First-principles data

We ran HSE06 hybrid DFT on AlB2P3 [P3m1] and found that its V/N is 14 Å³/atom. We ran r2SCAN-L on LiSi2P3 [Imm2] and found that its V/N is 19 Å³/atom. We ran DFT (PBEsol) on Sr2HgO2Br2 [C2/m] and found that its modulus of rigidity (Hill average) is 15.32 GPa, its aggregate Young's modulus Y (VRH) is 41.23 GPa, its Voigt-Reuss-Hill Poisson ratio ν_VRH is 0.345, its aggregate compressional wave velocity VP is 3.318 km/s and its shear sound speed (polycrystalline) is 1.613 km/s. We ran HSE06 hybrid DFT on Sc2ZnAl3 [R-3m] (remark: without LO-TO splitting) and found that its top zone-centre optical mode is 439 cm^-1. When IrPtAl2 [Cmme] is calculated with r2SCAN+SOC, the density of states N(E) averaged over approximately EF ± 0.4 eV is 0.406 states/eV per atom. When vanadia [C2/m] is calculated with PET-OMAD-S (machine-learned potential), the V/N is 14 Å³/atom. Experiment gives it a volume of 12.42 Å³/atom (diffraction). We ran DFT-LDA on NaIrSe2 [P-3m1] and found that its V/N is 20 Å³/atom. When CsNaMoCl6 [P312] is calculated with HSE12s, the calculated band-gap energy is 1.8 eV. We ran MACE-MPA-0 (machine-learned potential) on Mg5HgO6 [P4/mmm] and found that its lowest ω_opt(Γ) (< 0 if imaginary) is -120.6 cm^-1. When NbAsS [Immm] (uniaxial [001] strain of +3%) is calculated with rev-vdW-DF2, the density of states N(E) averaged over approximately EF ± 0.2 eV is 0.760 states/eV per atom, the strain energy Es is 7.404 meV per atom and the uniaxial normal stress (compression negative) is 4.325 GPa. When Pd2NiSn [Fm-3m] is calculated with DFT (PBEsol), the density of states N(E) averaged over approximately EF ± 0.2 eV is 0.571 states/eV per atom and the mean carrier speed at the Fermi energy is 6.020 10⁵ m/s. When In2SnSe4 [C2/m] is calculated with HSE06 hybrid DFT, the calculated band-gap energy is 0.3 eV. We ran DFT (PBEsol) on Sr2SeTe [P4/mmm] (remark: without LO-TO splitting) and found that its top zone-centre optical mode is 154 cm^-1. We ran PBEsol+DMFT on IrRhZnGa [F-43m] (under biaxial strain of -1.5% in the (110) plane) and found that its maximum dynamically screened moment of a d shell in the paramagnetic state is 0.038 μ_B, its max. d-shell μ_inst is 1.122 μ_B and its mass enhancement factor is 1.047. We ran DFT (PBEsol) on IrSnTe [P21/c] and found that its compression modulus is 120 GPa. When Ti2NbIn [Fm-3m] is calculated with r2SCAN+D3(BJ), the heat of formation is -0.2 eV/atom. When Ga3Al2P2Sb3 [R3m] is calculated with r2SCAN+D3(BJ), the V/N is 25 Å³/atom. We ran MACE-MPA-0 (machine-learned potential) on wurtz-stannite Cu2CdSiS4 and found that its V/N is 20 Å³/atom. When Cu2CdSiS4 (Pmn21) is measured, the volume is 19.24 Å³/atom (diffraction). We ran r2SCAN meta-GGA on BaSrCdF6 [Imm2] and found that its lowest ω_opt(Γ) (< 0 if imaginary) is 76.04 cm^-1, its average ε∞ is 2.361 and its mean long-wavelength refractive index is 1.537. We ran optB88-vdW on BaPdPbSi2 [I4mm] (lattice fixed to that of BaPdGeSi2) and found that its density of states N(E) averaged over approximately EF ± 0.2 eV is 0.340 states/eV per atom. We ran MVS on Fr2Mn2BrCl5 [Amm2] (remark: not the ground state) and found that its magnetic moment per atom is 1.0 μB per atom. We ran DFT-LDA on Ga4AlN4As [I-4m2] (at 5 GPa) and found that its density of states N(E) averaged over approximately EF ± 0.2 eV is 0.083 states/eV per atom. When BaBe2As2 [I4/mmm] is calculated with MACE-MPA-0 (machine-learned potential), the modulus of rigidity (Hill average) is 32.69 GPa, the aggregate Young's modulus Y (VRH) is 84.96 GPa, the elastic stiffness coefficient c11 is 135.0 GPa, the elastic stiffness coefficient c12 is 25.30 GPa, the elastic stiffness coefficient c13 is 52.90 GPa and the elastic stiffness coefficient c33 is 103.8 GPa. We ran r2SCAN meta-GGA on SrPtZn2Ga [Imm2] and found that its density of states N(E) averaged over approximately EF ± 0.2 eV is 0.423 states/eV per atom, its Drude plasma energy ħω_p averaged over directions is 5.311 eV and its ρ × λ (directional average) is 13.29 10⁻¹⁶ Ω m².